According to PET-OMat-S (machine-learned potential), Al₃P₂Sb [I4̄m2] has an orientation-averaged phonon thermal conductivity at 300 K of 24.89 W/(m·K), a phonon thermal conductivity perpendicular to the c-axis at 300 K of 29.51 W/(m·K) and an average κL at 300 K (isotopically pure) of 25.16 W/(m·K).
At the PET-MAD-S 1.6 (machine-learned potential) level, antifluorite Na₂S [Fm3̄m] shows an orientation-averaged phonon thermal conductivity at 300 K of 7.354 W/(m·K) and an average κL at 300 K (isotopically pure) of 7.381 W/(m·K).
At the PET-OMAD-S (machine-learned potential) level, cubic SrF₂ [Fm3̄m] ((110) plane strained biaxially by +1.5%) shows an orientation-averaged phonon thermal conductivity at 300 K of 5.818 W/(m·K) and an average κL at 300 K (isotopically pure) of 5.824 W/(m·K). Experimentally, unstrained SrF2 (cubic, Fm-3m) has a thermal conductivity of 8.3 W/(m K) (single crystal, 300 K).
According to DFT-PBEsol, rock-salt SrTe [Fm-3m] (at 4 GPa) has an orientation-averaged phonon thermal conductivity at 300 K of 15.76 W/(m·K) and an average κL at 300 K (isotopically pure) of 16.25 W/(m·K).
At the PET-OMAD-S (machine-learned potential) level, antifluorite Li2Se [Fm-3m] shows an orientation-averaged phonon thermal conductivity at 300 K of 8.996 W/(m·K) and an average κL at 300 K (isotopically pure) of 9.700 W/(m·K).
According to PET-MAD-S 1.6+D3(BJ) (machine-learned potential), hexagonal InGaO₃ (at a pressure of 6 GPa) has an orientation-averaged phonon thermal conductivity at 300 K of 26.50 W/(m·K), a phonon thermal conductivity perpendicular to the c-axis at 300 K of 26.58 W/(m·K), a lattice thermal conductivity κL along c at 300 K of 26.33 W/(m·K) and an average κL at 300 K (isotopically pure) of 26.64 W/(m·K).
At the PET-OMAD-S (machine-learned potential) level, β-cristobalite SiO₂ [I4̄2d] shows an orientation-averaged phonon thermal conductivity at 300 K of 10.54 W/(m·K), a phonon thermal conductivity perpendicular to the c-axis at 300 K of 10.93 W/(m·K), a lattice thermal conductivity κL along c at 300 K of 9.757 W/(m·K) and an average κL at 300 K (isotopically pure) of 10.56 W/(m·K). In the lab, SiO2 (amorphous, fused quartz) shows a thermal conductivity of 1.38 W/(m K) (300 K). In the lab, SiO2 (phase not stated) shows a thermal conductivity of 10.4 W/(m K) (single crystal, along c, 300 K). In the lab, SiO2 (quartz, P3121) shows a thermal conductivity of 7.44 W/(m K) (single crystal, in the basal plane, 255.4 K).
At the PET-MAD-S 1.6 (machine-learned potential) level, cubic BAs [F4̄3m] (-0.75% [110] uniaxial strain) shows an orientation-averaged phonon thermal conductivity at 300 K of 1190 W/(m·K) and an average κL at 300 K (isotopically pure) of 1351 W/(m·K). Measurements on unstrained BAs (zincblende, F-43m) find a thermal conductivity of 1200 W/(m K) (single crystal, two-step CVT growth).
According to PET-OMat-S (machine-learned potential), ZnTe [F-43m] has an orientation-averaged phonon thermal conductivity at 300 K of 13.75 W/(m·K) and an average κL at 300 K (isotopically pure) of 14.16 W/(m·K). In experiments on ZnTe (F-43m), the thermal conductivity is 0.18 W/(cm K) (cubic, 300 K).
According to PET-OMat-S (machine-learned potential), CaZn₂P₂ [P3̄m1] (-3% [0001] uniaxial strain) has an orientation-averaged phonon thermal conductivity at 300 K of 5.946 W/(m·K), a phonon thermal conductivity perpendicular to the c-axis at 300 K of 6.367 W/(m·K), a lattice thermal conductivity κL along c at 300 K of 5.105 W/(m·K) and an average κL at 300 K (isotopically pure) of 6.128 W/(m·K). Measurements on unstrained CaZn2P2 (P-3m1) find a thermal conductivity of 3.3 W/(m K) (295 K, experimental lattice thermal conductivity).
At the PET-OMat-S (machine-learned potential) level, Ba2ZnWO6 [Fm-3m] (at 4 GPa) shows an orientation-averaged phonon thermal conductivity at 300 K of 4.490 W/(m·K) and an average κL at 300 K (isotopically pure) of 4.528 W/(m·K).
At the DFT-PBEsol level, Ga₃BAs₄ [P4̄3m] shows an orientation-averaged phonon thermal conductivity at 300 K of 29.09 W/(m·K) and an average κL at 300 K (isotopically pure) of 29.87 W/(m·K).
At the DFT-PBEsol level, wurtzite BN shows an orientation-averaged phonon thermal conductivity at 300 K of 716.6 W/(m·K), a phonon thermal conductivity perpendicular to the c-axis at 300 K of 733.9 W/(m·K), a lattice thermal conductivity κL along c at 300 K of 682.0 W/(m·K) and an average κL at 300 K (isotopically pure) of 1330 W/(m·K). When BN (P63/mmc) is measured, the thermal conductivity is 3.3 W/(m K) (along c, 295 K, thermoreflectance). When BN (phase not stated) is measured, the thermal conductivity is 60 W/(m K) (ceramic, 298 to 373 K) and the thermal conductivity is 390 W/(m K) (in the basal plane, 300 K, pyrolytic, parallel to layers, 95.6% dense).
According to PET-OMAD-S (machine-learned potential), GaAl₂P₃ [P3m1] has an orientation-averaged phonon thermal conductivity at 300 K of 43.08 W/(m·K), a phonon thermal conductivity perpendicular to the c-axis at 300 K of 48.15 W/(m·K), a lattice thermal conductivity κL along c at 300 K of 32.96 W/(m·K) and an average κL at 300 K (isotopically pure) of 44.03 W/(m·K).
According to PET-OMAD-S+D3(BJ) (machine-learned potential), InGaAl₂P₄ [I4̄2m] has an orientation-averaged phonon thermal conductivity at 300 K of 24.93 W/(m·K), a phonon thermal conductivity perpendicular to the c-axis at 300 K of 27.18 W/(m·K), a lattice thermal conductivity κL along c at 300 K of 20.43 W/(m·K) and an average κL at 300 K (isotopically pure) of 25.09 W/(m·K).
At the PET-OMat-S+D3(BJ) (machine-learned potential) level, Cu2InGaO4 [R-3m] (remark: doubtful) shows an orientation-averaged phonon thermal conductivity at 300 K of 10.85 W/(m·K), a phonon thermal conductivity perpendicular to the c-axis at 300 K of 9.127 W/(m·K), a lattice thermal conductivity κL along c at 300 K of 14.29 W/(m·K) and an average κL at 300 K (isotopically pure) of 10.96 W/(m·K).